Computed values

Formula	Space group	System	Functional	Remark	Result	measured
Ca₄ScTe₆Y	C2/m, monoclinic	-	r²SCAN	-	density of states within about 0.4 eV of the Fermi level 0.444 states/eV per atom	-
CaIn₂Zn₃	P4/mmm, tetragonal	-	DFT-LDA	doubtful	density of states within about 0.4 eV of the Fermi level 0.375 states/eV per atom	-
gallium tantalate	Cmmm, orthorhombic	+1% axial strain in the [010] direction	DD-RSH-CAM	-	calculated band gap 4.6 eV	unstrained GaTaO4 (P2/c): band gap = 4.61 eV (powder, diffuse reflectance)
cooperite (platinum(II) sulfide)	-	-	EV93	-	calculated smallest direct gap 0.588 eV	band gap = 0.64 eV (thermal gap)
CuHfNb	P4/nmm, tetragonal	-	HSE	-	density of states within about 0.2 eV of the Fermi level 0.640 states/eV per atom; shear modulus (Hill average) 55.33 GPa; Young's modulus (Hill average) 146.5 GPa; elastic constant C11 207.2 GPa; elastic constant C12 93.36 GPa; elastic constant C13 103.9 GPa	-
tin ditelluride	P2₁/c, monoclinic	-	rVV10	-	lowest optical phonon at the zone centre (negative if imaginary) 22.93 cm⁻¹	-
Fe₄HfRu	F4̄3m, cubic	-	HSE	-	calculated band gap 0.0 eV	-
GeMnRhTi	F4̄3m, cubic	-1.6% biaxial strain parallel to (001)	GGA-PBEsol	-	volume 13 Å³ per atom	-
Ni₂Si₄TiV	P4/mmm, tetragonal	-	HSE	-	bulk modulus 176 GPa	-
CaCdHP	P6₃mc, hexagonal	-	r²SCAN	-	static permittivity 15	-
Ge₆S₅Se	P3̄m1, trigonal	-	r²SCAN	-	density 4.660 g/cm³; mean distance to the nearest neighbour 2.710 Å; lattice constant a 3.842 Å; lattice constant c 18.82 Å; mean distance from the Ge site to its 6 nearest neighbours 2.717 Å	-
BrK₂N₃	P4/mbm, tetragonal	-	PET-OMat-S (machine-learned potential)	-	energy of formation -0.8 eV per atom	-
La2InAl	P4/mmm	-	r2SCAN+D3(BJ)	-	volume 29 Å³ per atom	-
CoNiRuW	Pmmm, orthorhombic	-	HSE	-	net moment 0.4 μB per atom	-
Br₆Li₃Lu	R3, rhombohedral	-	PBEsol+D3	-	calculated smallest direct gap 4.472 eV	-
At₃Ca₅P₃Sr	Cm, monoclinic	-	r²SCAN	-	mean electronic relative permittivity 5.676; long-wavelength refractive index (mean over directions) 2.382	-
ZrPtIn	F-43m	-	PET-OMAD-S (machine-learned potential)	-	volume 21 Å³ per atom	-
nickel perrhenate	P3̄m1, trigonal	+3% biaxial strain parallel to (0001)	PBEsol+DMFT	-	largest lasting moment of a d shell in the paramagnet 1.833 μB; largest instantaneous moment of a d shell 1.890 μB	-
ordered Hf₀.₅Ti₀.₅Sn	P4/mmm, tetragonal	-	GGA-PBEsol	without LO-TO splitting	top optical phonon 236 cm⁻¹	-
seleninyl fluoride	P2₁/m, monoclinic	under 3 GPa	PBEsol+D3	without LO-TO splitting	top optical phonon 929 cm⁻¹	-
Co₄GaNb	F4̄3m, cubic	-	HSE	-	Poisson's ratio (Hill average) 0.336; longitudinal speed of sound in a polycrystal 6.216 km/s; transverse speed of sound in a polycrystal 3.088 km/s; elastic Debye temperature 454.2 K	-
lanthanum yttrium oxide	P3m1, trigonal	-1.5% biaxial strain parallel to (0001)	r²SCAN	-	strain normal to the (0001) plane 1.732 %	-
VRuAgZn	F-43m	on the lattice of VRuRhZn	EV93	-	density of states within about 0.2 eV of the Fermi level 0.880 states/eV per atom; mean Fermi velocity 2.992 10⁵ m/s; spin polarisation near the Fermi level 26.25 %; largest spin moment on one atom 1.108 μB	-
B₂IrLaRu	I4̄m2, tetragonal	-	GGA-PBEsol	-	lowest optical phonon at the zone centre (negative if imaginary) 91.74 cm⁻¹; resistivity from phonons at 300 K (in the basal plane) 21.86 μΩ cm; resistivity from phonons at 300 K (along c) 25.81 μΩ cm; electron-phonon coupling constant λ 0.203; electrons' mean free path at 300 K 13.99 nm	-